DFT results

* ordered In₀.₅Ga₀.₅Se₀.₅Te₀.₅ (P3̄m1): PBE+D3(BJ) formation enthalpy -0.3 eV atom⁻¹
* Ga₃P₂As (P3m1), uniaxially strained by +1.5% along [0001]: LDA (remark: without LO-TO splitting) maximum zone-center phonon frequency (no LO-TO splitting) 365 cm^-1
* Cr₆Fe₁₆Si₇ (Fm3̄m): GGA-PBE magnetic moment 1.0 μB/atom
* cubic perovskite lead zirconate, starting symmetry: Pmmm: HSE06@PBE calculated minimum direct band gap 3.495 eV
* α-lead(II) oxide, (001)-plane biaxial strain: -1%: PET-OMat-S+D3(BJ) (machine-learned potential) volume 20 Å3/atom; vs observed: unstrained PbO (P4/nmm): volume = 19.84 Å³/atom (diffraction)
* SeS2 (C2), C2 order with 67% unlike pairs: PBE+D3(BJ) volume 24 Å3/atom
* WSSe, sheet, +4% uniaxial strain along a shortest lattice vector, other dimensions held: vdW-DF-C09 average electron effective mass 0.33 m_e
* LaLuO₃ (lanthanum lutetium oxide) (C2/m): r²SCAN average electron effective mass 1.25 m_e
* PbSi₅Ge₄C₂ (Cm): PBEsol+D3(BJ) near-Fermi-level density of states (DOS, window half-width ≈ 0.4 eV) 0.122 states/eV per atom
* ordered Ga₁.₅Al₀.₅O₃ (Cm), uniaxially strained by +0.75% along [001]: MACE-MPA-0 (machine-learned potential) ΔE vs. the undeformed cell 0.417 meV per atom, applied uniaxial stress (σ > 0 for tension) 1.668 GPa
* Cs2BiSbTe4 (C2/m): LDA (remark: doubtful: it includes the strain energy of another functional's geometry) formation enthalpy -0.6 eV atom⁻¹
* PbSrPt₂O₆ (P6̄m2): GGA-PBEsol calculated minimum direct band gap 1.425 eV
* CuInS₂ (copper indium sulfide) (P6₃/mmc): MS2 average electron effective mass 0.34 m_e; vs observed: CuInS2 (I-42d): electron mass = 0.16 m_e
* MoC2 (P6222): PET-OMat-S (machine-learned potential) volume 9 Å3/atom
* CaFe₂O₄ (calcium ferrite) (I4₁/amd): PET-OMat-S (machine-learned potential) (remark: doubtful: it relaxed to a cell whose proportions differ from the given one's by over 8%) modulus of rigidity (Hill average) 27.01 GPa, Hill Young's modulus E_H 76.18 GPa, polycrystalline Poisson's ratio ν (Hill average) 0.410, v_L (polycrystal) 6.583 km/s, aggregate shear-wave velocity V_S 2.570 km/s, Debye temperature from elastic constants 373.6 K
* CoNi3O4 (P2/m), +1.5% uniaxial strain along [100]: PBE+U largest atomic spin magnetic moment 2.617 μ_B
* H₂ZnO₂, freestanding sheet, in-plane ε_xx = ε_yy = +1%: HSE calculated bandgap 3.9 eV
* ZrN (P63/mmc), +0.5% uniaxial strain along [0001]: PET-OMat-S (machine-learned potential) volume 12 Å3/atom; vs observed: unstrained ZrN (Fm-3m): volume = 11.99 Å³/atom (diffraction)
* CdSb (P4/mmm): GGA-PBEsol volume 27 Å3/atom; vs observed: CdSb (Pbca): volume = 28.46 Å³/atom (diffraction)
* SnWS₄ (P6̄m2): r²SCAN (remark: doubtful: it includes the strain energy of another functional's geometry) formation enthalpy -0.5 eV atom⁻¹
* SrPbTi₂O₆ (Pmm2): revTPSS (remark: doubtful) average electron effective mass 0.67 m_e
* Al (aluminum), (001)-plane biaxial strain: +1%: r²SCAN (remark: doubtful) ΔE vs. the undeformed cell 2.129 meV per atom
* WMoCo6 (P-6m2), -0.5% biaxial strain in the (0001) plane: GGA-PBEsol unit-cell edge length a 5.025 Å, c lattice constant 4.057 Å, crystallographic density D_x 11.85 g/cm^3, ⟨d_NN⟩ 2.459 Å, shortest W nearest-neighbour distance 2.513 Å, maximum distance from W to its first-shell neighbors 2.520 Å
* NbCu₂ (Fd3̄m): PET-OMat-S (machine-learned potential) formation enthalpy 0.1 eV atom⁻¹